ordered Ge0.5Si2.5N4 (Pm, monoclinic), (100) plane strained biaxially by -2.25% by LDA → mean in-plane stress, positive in tension -11.17 GPa
TiCoSi (P-62m, hexagonal) by SevenNet-0 (machine-learned potential) → volume 13.0 Å³/atom
CsCl-type CoSi (Pm-3m) by PBEsol → density of states within about 0.2 eV of the Fermi level 0.884 states/eV per atom, mean Fermi velocity 2.430 10⁵ m/s, spin polarisation near the Fermi level -54.38 %, largest spin moment on one atom 0.494 μB
ThP2 (P4/nmm, tetragonal) by PBEsol → formation energy -1.08 eV/atom
ordered InTe0.125Se0.125S0.75 (Cm, monoclinic), (010) plane strained biaxially by -1% by r2SCAN → hole mass (harmonic mean over directions) 0.820 m_e
lithium niobite (P6_3/mmc, hexagonal), under 4.5 GPa by GW (G₀W₀@PBE) → calculated smallest direct gap 2.477 eV
TaNbTiN3 (P-62m, hexagonal) by PET-OMat-S (machine-learned potential) → formation energy -1.29 eV/atom
ordered Si2.5Ge0.5C2 (Cm, monoclinic) by PET-OMat-S (machine-learned potential) → volume 12.5 Å³/atom
WC-type niobium nitride, (0001) plane strained biaxially by -0.8% by PBE → volume 10.8 Å³/atom; vs observed: unstrained NbN (P-6m2): volume = 10.44 Å³/atom (diffraction)
zinc blende cadmium sulphide by HSE06 → calculated band gap 1.73 eV; vs observed: band gap = 2.42 eV (sphalerite, 298 K)
Zr3Mo2AlN6 (P3m1, trigonal), -3% axial strain in the [0001] direction by PBEsol (remark: doubtful) → energy relative to the unstrained cell 17.27 meV/atom
ordered ZnS0.25Se0.25Te0.5 (Pm, monoclinic) by PBE+D3(BJ) → formation energy -0.53 eV/atom
2H-lead(II) iodide (P-3m1, trigonal) by LDA → hole mass (harmonic mean over directions) 0.669 m_e
Mo3ReS4Se4 (P3m1), -2.25% biaxial strain in the (0001) plane by PBE+D3(BJ) → lattice constant a 3.157 Å, lattice constant c 24.78 Å, density 7.130 g/cm³, mean distance to the nearest neighbour 2.442 Å, shortest distance from Se to its first shell of neighbours 2.506 Å, longest distance from Se to its first shell of neighbours 2.513 Å
CaZrRh6Si4 (P6/mmm, hexagonal) by PBE (remark: doubtful) → density of states within about 0.4 eV of the Fermi level 0.373 states/eV per atom
CdHg2Te3 (C2) by PBEsol → lattice constant a 7.773 Å, lattice constant b 4.527 Å, lattice constant c 10.20 Å, density 8.296 g/cm³, mean distance to the nearest neighbour 2.744 Å, β of the conventional cell 91.98 °
mercurous bromide (I4/mmm, tetragonal), +1.6% axial strain in the [100] direction by rev-vdW-DF2 → hole mass (harmonic mean over directions) 0.653 m_e, energy relative to the unstrained cell 0.077 meV/atom, uniaxial stress, positive in tension 0.056 GPa
GeSc2Se2Te2 (Imm2, orthorhombic) by PET-MAD-S 1.6+D3(BJ) (machine-learned potential) → volume 26.2 Å³/atom
Mg4SnN4 (P-43m, cubic) by HSEsol → calculated band gap 1.62 eV
W3S4Se2, sheet by PBEsol (remark: doubtful) → mean electron effective mass 0.33 m_e
ordered Ge0.125Si0.875 (Amm2, orthorhombic), under 4.5 GPa by Tersoff (force field) (remark: without LO-TO splitting) → highest zone-center phonon frequency 559 cm-1
GaB3N2Sb2 (P3m1, trigonal) by PET-OMAD-S (machine-learned potential) (remark: without LO-TO splitting) → highest zone-center phonon frequency 886 cm-1
LiBiMnO4 (Imma, orthorhombic) by r2SCAN → largest spin moment on one atom 3.710 μB
VFeSb (F-43m, cubic) by WC → volume 15.7 Å³/atom
triiron silicide (Pm-3m, cubic), in the unit cell of Fe3Ge by PET-OMat-S (machine-learned potential) (remark: without LO-TO splitting) → highest zone-center phonon frequency 306 cm-1
silica (Cc, monoclinic), -1.5% axial strain in the [100] direction by PBEsol → mean electron effective mass 0.56 m_e; vs observed: SiO2 (amorphous): electron mass = 0.5 m_e (film, tunnelling effective mass, thermally grown thin oxide, Fowler-Nordheim tunnelling)
ordered Ga0.6Al0.4Sb (R3m, rhombohedral) by PBEsol → lattice constant a 4.340 Å, lattice constant c 53.10 Å, density 5.015 g/cm³, mean distance to the nearest neighbour 2.652 Å, shortest distance from Sb to its first shell of neighbours 2.644 Å, longest distance from Sb to its first shell of neighbours 2.671 Å
K2ClBr (R-3m), -0.5% biaxial strain in the (0001) plane by PBEsol → energy relative to the unstrained cell 0.162 meV/atom, mean in-plane stress, positive in tension -0.121 GPa
ordered Mg0.2Zn0.8O (C2/m, monoclinic), uniaxial ε_[001] = +2.25%, ε⊥ = 0 by PBEsol → energy relative to the unstrained cell 4.575 meV/atom, uniaxial stress, positive in tension 6.689 GPa
Sc2O3 (R-3c), at 4 GPa by rigid-ion Morse (force field) → volume 11.5 Å³/atom; vs observed: Sc2O3 (Ia-3) at ambient pressure: volume = 11.89 Å³/atom (296 K, diffraction)
YGa3Al4N8 (Cm) by r2SCAN → volume 11.7 Å³/atom
Pt6Ge2Si (P-6, hexagonal), under biaxial strain of -2.4% in the (11-20) plane, other dimensions fixed by r2SCAN → mean distance to the nearest neighbour 2.446 Å, shortest distance from Pt to its first shell of neighbours 2.364 Å, longest distance from Pt to its first shell of neighbours 2.939 Å